Computed values

Formula	Symmetry	Case	Method	Calculated smallest direct gap [eV]	lab value
Cu2O	Pn-3m	-	LAK	0.948	band gap 2.1 eV (cuprite)
SnCdSiGeO7	P1	(001)-plane biaxial strain: +2%	PBE0@PBE	4.544	-
HfSSe	P3m1	+3% [0001]/[1-100] shear strain	HSE06@PBE	2.515	-
anatase-type SnO2	I41/amd	under an applied pressure of 9 GPa	HSE06@PBE	4.341	SnO2 (P42/mnm) at ambient pressure: band gap 3.5 eV (approximate)
Cs2S3	Cmc21	-	PBE	1.433	-
Mg2CdZn2Se5	Imm2	-	vdW-DF-C09	1.511	-
ScNaCs2F6	Fm-3m	-	HSE06	9.548	-
Zr3SSe5	-	two-dimensional structure, constrained to the Pt3SSe5 lattice	PBE	0.524	-
Mo4S7Se	Pm	-	PBE	1.308	-
CuAu-ordered InGaP2	P-4m2	-	HSE06@PBE	1.457	Ga0.5In0.5P (alloy, F-43m): band gap 1.85 eV (direct)
SnZrHfGeO8	Pm	-0.5% [001] uniaxial strain	HSE06@PBE	3.868	-
HgCdSSe	P3m1	-	PBE0	1.135	-
SnPbO3	Amm2	-	GW (G₀W₀@PBE)	2.912	SnPbO3 (Fd-3m): band gap 2.8 eV (powder, UV-vis diffuse reflectance)
In3P2As	P3m1	(0001)-plane biaxial strain: +0.75%	HSE06@PBE	1.019	-
In7AlN8	Pm	+1% biaxial strain in the (001) plane	HSE06	1.016	-
AlGa2N3	P3m1	-	HSE06@PBE	3.906	AlGa2N3 (alloy, P63mc): band gap 4.09 eV (film, photoluminescence peak)
GaInScN3	P3m1	under uniaxial strain of +2.25% in the [1-100] direction, other dimensions fixed	MS2	0.759	-
Mo3WTe8	Imm2	(010)-plane biaxial strain: +1%	r²SCAN+rVV10	0.980	-
Cs2AuInCl6	Pmn21	at 2 GPa	PBE	0.982	-
Ga2PAs	P-4m2	+2.25% [110]/[001] shear strain	PBE0@PBE	2.201	GaP0.5As0.5 (alloy, F-43m): smallest direct gap 2.04 eV (polycrystal, 1e+17 carriers per cm³, 300 K, electroreflectance)
TiZrBa2O6	P4/mmm	-	HSEsol	3.778	-
AuNaF4	I4/mcm	-	HSE06@PBE	4.112	-
ZnCd2MgO4	P3m1	(10-10)-plane biaxial strain: -1.2%	HSE06	1.492	-
Na3BN2	P21/c	(100)-plane biaxial strain: -1.6%	revTPSS	2.030	-